C15 LaRu2 (Fd-3m)
functional: vdW-DF3-opt2
lattice parameter a: 7.653 Å
expt.: a = 7.702 Å (cubic Laves phase, MgCu2 type)

D023 ZrAl3 (I4/mmm)
functional: LAK
ΔEf: -0.52 eV/atom
expt.: formation enthalpy = -196 kJ/mol, or -0.5079 eV/atom (Knudsen effusion)

CaMg2 (P63/mmc)
functional: r2SCAN
ΔEf: -0.13 eV/atom
expt.: formation enthalpy = -39.4 kJ/mol, or -0.136 eV/atom (Laves phase, 298 K, acid solution calorimetry)

spinel Sn3N4 (Fd-3m)
functional: PBE+D3
bulk modulus B0: 170 GPa
expt.: bulk modulus = 149 GPa (γ, spinel, equation of state)